{"formula": "(001) Ag₃Au surface", "sg": "Pmmn", "case": "14.9 Å film", "xc": "DFT-PBE", "remark": "doubtful: it includes the strain energy of another functional's geometry", "surface energy [J/m2]": 0.9}
{"formula": "P2Se3", "sg": "P21/c", "case": "sheet, 1 layer", "xc": "PBE+D4", "ionization energy [eV]": 5.4}
{"formula": "SnZrBa₂O₆", "sg": "P4/mmm", "case": "neutral O vacancy (V_O) (next to 2 Sn), 30-atom cell", "xc": "DFT-PBEsol", "theoretical widest gap near the Fermi level [eV]": 1.765, "theoretical gap between filled and empty levels [eV]": 1.765, "observed": "undoped BaZr0.5Sn0.5O3 (alloy, Pm-3m): band gap 4.2 eV (UV-vis diffuse reflectance at room temperature)"}
{"formula": "ordered Sb₂Se₁.₅Te₁.₅", "sg": "P1̄", "case": "neutral Te vacancy (V_Te) (3-fold site), 30-atom cell", "xc": "HSE06@PBE", "theoretical widest gap near the Fermi level [eV]": 0.337, "theoretical gap between filled and empty levels [eV]": 0.337, "observed": "undoped Sb2Se1.5Te1.5 (alloy): optical gap 0.09 eV (optical properties)"}
{"formula": "Ti₂ZrPb₃O₉", "sg": "Pmm2", "case": "neutral O vacancy (V_O) (site 6 of 6), 30-atom cell, from the pure elements", "xc": "DFT-PBEsol", "remark": "doubtful: it includes the strain energy of another functional's geometry", "formation energy [eV]": 5.1}
{"formula": "ZrHf₂Se₃Te₃", "sg": "Cm", "case": "nanosheet, 2 layers", "xc": "DFT-PBE", "work function [eV]": 5.0}
{"formula": "GdAlO3", "sg": "R-3c", "xc": "PW91", "largest spin moment on one atom [μB]": 6.921, "observed": "GdAlO3 (Pnma): ordered moment 6.1 μB (for Gd, below 0.83 of the Néel temperature, neutron diffraction)"}
{"formula": "ZrMoIr2Si2", "sg": "Pmc21", "case": "(010) surface, 21.7 Å film", "xc": "DFT-PBEsol", "surface energy [J/m2]": 2.8}
{"formula": "ordered Sb₂Se₀.₅Te₂.₅", "sg": "P1", "case": "neutral Se antisite on the Sb site (Se_Sb) (site 1 of 4), 30-atom cell, from the pure elements", "xc": "SevenNet-l3i5 (machine-learned potential)", "formation energy [eV]": 0.9}
{"formula": "ordered SnS₁.₅Se₀.₅", "sg": "R3̄m", "xc": "PBE+D3(BJ)", "formation energy [eV/atom]": -0.5}
{"formula": "MgAg", "sg": "R-3m", "case": "(10-10) surface, 5.2 Å film", "xc": "DFT (LDA)", "theoretical band gap [eV]": 0.0, "observed": "bulk MgAg (Pm-3m): band gap 0 eV (metallic, no gap)"}
{"formula": "TiSi", "sg": "Cmmm", "case": "(010) surface, 8.2 Å film", "xc": "DFT (r2SCAN)", "density of states within about 0.2 eV of the Fermi level [states/eV per atom]": 0.749}
{"formula": "Na6PbO5", "sg": "I4mm", "case": "Cd substituting for Na (4-fold site), 16.7% Cd", "xc": "PBE0", "remark": "doubtful", "net spin moment of the cell [μB]": 0.407, "largest spin moment on one atom [μB]": 0.092}
{"formula": "GeSi₄C", "sg": "P3m1", "case": "As-on-Ge substitution (As_Ge), 1 in 4", "xc": "GFN1-xTB (tight binding)", "density of states within about 0.4 eV of the Fermi level [states/eV per atom]": 0.207}
{"formula": "ordered Hf₀.₅Ti₀.₅O₂", "sg": "P4̄2₁m", "case": "neutral Hf vacancy (V_Hf), 24-atom cell, from the pure elements", "xc": "SevenNet-0 (machine-learned potential)", "formation energy [eV]": 15.5}
{"formula": "(001) rock-salt zinc oxide surface", "case": "12.8 Å film", "xc": "PBEsol+D3(BJ)", "ionization energy [eV]": 4.9, "observed": "ZnO (P63mc): ionisation energy 7.4 eV"}
{"formula": "Ti₃NbC₄", "sg": "R3̄m", "case": "P-on-C substitution (P_C) (next to 6 Ti), 1 in 16", "xc": "PET-OMat-S (machine-learned potential)", "substitution energy [eV]": 0.8}
{"formula": "LiKTe", "sg": "P4/nmm", "case": "under +1.5% of biaxial strain in the (001) plane", "xc": "DFT-PBEsol", "theoretical widest gap near the Fermi level [eV]": 2.470, "theoretical gap between filled and empty levels [eV]": 2.470}
{"formula": "Li2H2SeO5", "sg": "P21", "xc": "MACE-MPA-0 (machine-learned potential)", "volume [Å³/atom]": 12, "observed": "volume 11.30 Å³/atom (293 K, diffraction)"}
{"formula": "monoclinic indium monoselenide", "case": "nanosheet, 1 layer", "xc": "rev-vdW-DF2", "theoretical smallest direct gap [eV]": 1.849, "observed": "bulk InSe (hexagonal layered): smallest direct gap 1.4 eV"}
{"formula": "3R-MoSSe", "sg": "R3m", "case": "nanosheet, 2 layers", "xc": "hybrid DFT (HSE06)", "remark": "doubtful", "ionization energy [eV]": 4.9}
{"formula": "MnNi3", "case": "(111) film, about 8 Å thick", "xc": "DFT-PBE", "density of states within about 0.2 eV of the Fermi level [states/eV per atom]": 1.129, "spin polarisation near the Fermi level [%]": -16.86, "largest spin moment on one atom [μB]": 3.556}
{"formula": "3R-WS2", "sg": "R3m", "xc": "PBE+D3(BJ)", "formation energy [eV/atom]": -0.9, "observed": "WS2 (P63/mmc): formation enthalpy -62 kcal/mol (298 K)"}
{"formula": "In₃P₂As", "sg": "Imm2", "xc": "PET-OMat-S (machine-learned potential)", "volume [Å³/atom]": 27}